Simulation summary

crystal, symmetry, method, remark, result, measured
Ag2MnCl4, Fd-3m, r2SCAN+U+rVV10, -, max. atomic moment 4.34 μB; net magnetization 0.00 T; energy gain of the FM state over the most stable alternative spin configuration -2.4 meV per magnetic atom, -
PdCrCl6, C2/m, r2SCAN+U+rVV10, the magnetic order is undecided, max. atomic moment 2.75 μB; net magnetization 0.13 T; energy gain of the FM state over the most stable alternative spin configuration 0.0 meV per magnetic atom, -
BaMo2O4, C2/m, r2SCAN+U, -, max. atomic moment 1.73 μB; net magnetization 0.00 T; energy gain of the FM state over the most stable alternative spin configuration -122 meV per magnetic atom, -
antiperovskite Cr3SnN, -, DFT-PBE, -, max. atomic moment 1.22 μB; net magnetization 0.00 T; absolute spin polarisation at the Fermi level 0.0 %; energy gain of the FM state over the most stable alternative spin configuration -61 meV per magnetic atom, -
NaGdTiO4, Ama2, r2SCAN+U, the magnetic order is undecided, max. atomic moment 6.84 μB; net magnetization 0.77 T; energy gain of the FM state over the most stable alternative spin configuration 0.0 meV per magnetic atom, -
Ce2In5Bi, I4/mmm, DFT (r2SCAN), -, max. atomic moment 1.01 μB; absolute spin polarisation at the Fermi level 0.0 %, -
MnTe, Pnma, r2SCAN+rVV10, -, max. atomic moment 4.28 μB; net magnetization 0.00 T; energy gain of the FM state over the most stable alternative spin configuration -195.9 meV per magnetic atom, "MnTe (hexagonal NiAs type, P63/mmc): ordered moment = 4.8 μB (for Mn, neutron diffraction)"
Ti2Te3, P-3m1, r2SCAN+rVV10, the magnetic order is undecided, max. atomic moment 0.91 μB; net magnetization 0.00 T; absolute spin polarisation at the Fermi level 0.0 %; energy gain of the FM state over the most stable alternative spin configuration -1 meV per magnetic atom, -
Tl3Bi2Mn2F13, P1, DFT (r2SCAN), the magnetic order is undecided, max. atomic moment 4.20 μB; net magnetization 0.00 T; energy gain of the FM state over the most stable alternative spin configuration 0.0 meV per magnetic atom, -
NpMnB4, Pbam, DFT (r2SCAN), -, max. atomic moment 3.02 μB; net magnetization 0.00 T; absolute spin polarisation at the Fermi level 0.0 %; energy gain of the FM state over the most stable alternative spin configuration -21 meV per magnetic atom, -
U3Co2Si7, Cmmm, DFT (r2SCAN), -, max. atomic moment 2.16 μB; net magnetization 0.00 T; absolute spin polarisation at the Fermi level 0.0 %; energy gain of the FM state over the most stable alternative spin configuration -47 meV per magnetic atom, -
Cs2MnSnTe4, I-42m, DFT-PBE, -, max. atomic moment 4.26 μB; net magnetization 0.00 T; energy gain of the FM state over the most stable alternative spin configuration -21 meV per magnetic atom, -
MnSe2, Pnnm, DFT (r2SCAN), -, max. atomic moment 4.31 μB; net magnetization 0.00 T; absolute spin polarisation at the Fermi level 0.0 %; energy gain of the FM state over the most stable alternative spin configuration -86 meV per magnetic atom, "MnSe2 (P-3m1): saturation moment per atom = 1.3 μB (monolayer, film, approximate, MBE-grown on GaSe-seeded GaAs); MnSe2 (pyrite, Pa-3): ordered moment = 5 μB (for Mn)"
nickel ferrite, P-1, r2SCAN+U, -, max. atomic moment 3.96 μB; net magnetization 0.00 T; energy gain of the FM state over the most stable alternative spin configuration -183.7 meV per magnetic atom, "NiFe2O4 (inverse spinel, Fd-3m): ordered moment = 4.73 μB (for Fe, octahedral B site, neutron diffraction); NiFe2O4 (trevorite, Fd-3m): saturation magnetisation = 0.339 T"
orthorhombic lanthanum manganite, -, r2SCAN+U, -, max. atomic moment 3.51 μB; net magnetization 0.77 T; absolute spin polarisation at the Fermi level 100 %, "ordered moment = 3.7 μB (orthorhombic, for Mn, 4.2 K)"
ZnMn4O8, Cm, r2SCAN+U, -, max. atomic moment 4.03 μB; net magnetization 0.00 T; energy gain of the FM state over the most stable alternative spin configuration -3 meV per magnetic atom, -
CsCrVF6, Imma, DFT (r2SCAN), -, max. atomic moment 2.62 μB; net magnetization 0.49 T; absolute spin polarisation at the Fermi level 100 %; energy gain of the FM state over the most stable alternative spin configuration 8 meV per magnetic atom, -
vanadium(II) chloride, Pnnm, r2SCAN+U+rVV10, -, max. atomic moment 2.48 μB; net magnetization 0.00 T; energy gain of the FM state over the most stable alternative spin configuration -4 meV per magnetic atom, -
Cs7FeO2, P3, DFT (r2SCAN), -, max. atomic moment 3.54 μB; net magnetization 0.00 T; absolute spin polarisation at the Fermi level 8 %, -
MnSbS2Cl, Pnma, r2SCAN+rVV10, -, max. atomic moment 4.25 μB; net magnetization 0.00 T; energy gain of the FM state over the most stable alternative spin configuration -67 meV per magnetic atom, -
Mn2GeTe3, Pmn2_1, r2SCAN+rVV10, -, max. atomic moment 4.16 μB; net magnetization 0.00 T; energy gain of the FM state over the most stable alternative spin configuration -380 meV per magnetic atom, -
manganese(II) oxide, I4cm, r2SCAN+U, -, max. atomic moment 3.95 μB; net magnetization 0.00 T; energy gain of the FM state over the most stable alternative spin configuration -119.3 meV per magnetic atom, "MnO (Fm-3m): ordered moment = 5 μB (for Mn, neutron diffraction)"
Ru2MnGe, Fm-3m, DFT (r2SCAN), -, max. atomic moment 3.37 μB; net magnetization 0.00 T; absolute spin polarisation at the Fermi level 0.0 %; energy gain of the FM state over the most stable alternative spin configuration -77 meV per magnetic atom, "ordered moment = 3.8 μB (for Mn, neutron diffraction)"
GdCu3S3, R-3, DFT-PBE, -, max. atomic moment 6.84 μB; net magnetization 0.00 T; energy gain of the FM state over the most stable alternative spin configuration -7 meV per magnetic atom, -